Computed values

ZrGeSi₂O₈ (No. 44) by WC => calculated bandgap energy 2.7 eV
fergusonite YNbO₄ (No. 15) by DFT-r2SCAN => calculated bandgap energy 4.2 eV; vs measured: band gap = 4.1 eV (powder, absorption edge and luminescence excitation)